Calculated properties

## C10H8N2O5 (space group Ima2, no. 46)
r2SCAN+rVV10 results
mean Bader basin volume (C): 8.7 Å³
mean Bader basin volume (H): 3.7 Å³
mean Bader basin volume (O): 17.5 Å³
mean Bader basin volume (N): 14.8 Å³

## CaYV2O6 (space group Pc)
r2SCAN+U results
bulk over shear modulus: 1.92
longitudinal sound speed: 8.08 km/s
transverse sound speed: 4.48 km/s
mean sound speed: 4.99 km/s
Debye temperature: 668 K
minimum lattice thermal conductivity: 1.9 W/(m K)

## Hf5Ru4Zn (space group P4/mmm, no. 123)
DFT (r2SCAN) results
mean interband ε2 from 800 to 2500 nm: 33

## ScTiN2 (space group P4/mmm)
DFT (r2SCAN) results
elastic constant (C11): 500 GPa
elastic constant (C12): 131 GPa
elastic constant (C13): 120 GPa
elastic constant (C33): 521 GPa
elastic constant (C44): 195 GPa
elastic constant (C66): 192 GPa

## PtAu2F8 (space group P21/c, no. 14)
DFT (r2SCAN) results
magnetic moment: 0.2 μB per atom

## ZrAuZn (space group P-6m2)
DFT (r2SCAN) results
resistivity times mean free path along worst axis: 21.3 ×10⁻¹⁶ Ω m²

## Ti3NiSi3 (space group C2/m, no. 12)
DFT (r2SCAN) results
interband ε2 (3 eV): 14
interband ε2 (5 eV): 10

## MnPtGa (space group P-6m2, no. 187)
DFT (r2SCAN) results
volume: 15 Å³ per atom
observed: MnPtGa (P63/mmc): volume 15.08 Å³/atom (diffraction)

## C10H12As2Cl4O2S2 (space group P21/c)
r2SCAN+rVV10 results
field gradient Vzz (As): -23.9 ×10²¹ V/m²
field gradient's asymmetry (As): 0.38
quadrupole coupling size (As): 180 MHz
highest NQR line (As): 91.9 MHz
field gradient Vzz (O): 16.9 ×10²¹ V/m²
field gradient's asymmetry (O): 0.78

## La12Co5Zn (space group Immm, no. 71)
DFT (r2SCAN) results
mean Bader basin volume (La): 28.6 Å³
mean Bader basin volume (Co): 23.2 Å³
mean Bader basin volume (Zn): 35.9 Å³

## Pt4GeSi (space group P4/mmm, no. 123)
DFT (r2SCAN) results
plasma frequency: 7.12 eV
rms Fermi velocity: 11.6 ×10⁵ m/s
resistivity times mean free path: 11.6 ×10⁻¹⁶ Ω m²
lowest plasma frequency: 5.86 eV
highest plasma frequency: 9.14 eV
resistivity times mean free path along best axis: 6.81 ×10⁻¹⁶ Ω m²

## YSc4S6 (space group Cmcm, no. 63)
DFT (r2SCAN) results
states at the Fermi level per eV per atom of its element (Y 4d): 0.17
states at the Fermi level per eV per atom of its element (Sc 3d): 0.75
states at the Fermi level per eV per atom of its element (S 3p): 0.047

## LaYIrZn (space group F-43m)
DFT (r2SCAN) results
states at the Fermi level: 0.49 per eV per atom

## NaPuO(AsO4) (space group C2/c)
r2SCAN+U results
magnetic moment: 0.5 μB per atom

## CaNbF6 (space group C2/m, no. 12)
DFT (r2SCAN) results
effective density of valence states at 300 K: 2.4e+21 per cm³

## HfRuGa (space group P-62m, no. 189)
DFT (r2SCAN) results
formation energy: -0.6 eV per atom

## Sc6Mg2ON (space group Fm-3m)
DFT (r2SCAN) results
states at the Fermi level: 0.39 per eV per atom

## VO2 (space group Pnma)
r2SCAN with spin–orbit coupling results
spin magnetisation: 0.26 T

## YSc2N3 (space group Immm, no. 71)
DFT (r2SCAN) results
shear modulus: 147 GPa
Young's modulus: 352 GPa
Poisson ratio: 0.20
density: 4.89 g/cm³
hydrostatic bulk modulus: 194 GPa
universal anisotropy index: 0.02

## Cs2PuB2O7 (space group C2/c, no. 15)
r2SCAN+U results
energy above hull: 0.0 meV/atom
density: 5.13 g/cm³

## Ni3Sb5Te (space group P2/m, no. 10)
DFT (r2SCAN) results
electrons per atom (filled shells, Ni 3d): 8.9
band centre from the Fermi level (filled shells, Ni 3d): -2.51 eV
electrons per atom (filled shells, Sb 5s): 1.8
band centre from the Fermi level (filled shells, Sb 5s): -9.49 eV
electrons per atom (filled shells, Sb 5p): 3.3
band centre from the Fermi level (filled shells, Sb 5p): -3.43 eV

## AcRhTeO6 (space group P312)
DFT (r2SCAN) results
hole mass (in the ab plane): 6.8 m_e
hole mass (along c): 8.2 m_e

## wolframite-type ScTaO4
DFT (r2SCAN) results
hydrostatic bulk modulus: 189 GPa

## CaNiSnO(PO4)2 (space group Pnma, no. 62)
r2SCAN+U results
electron density of states mass: 0.58 m_e
effective density of conduction states at 300 K: 1.1e+19 per cm³
distance to the next conduction band of its spin: 0.37 eV
hole mass: 7.9 m_e
hole density of states mass: 9.7 m_e
effective density of valence states at 300 K: 7.6e+20 per cm³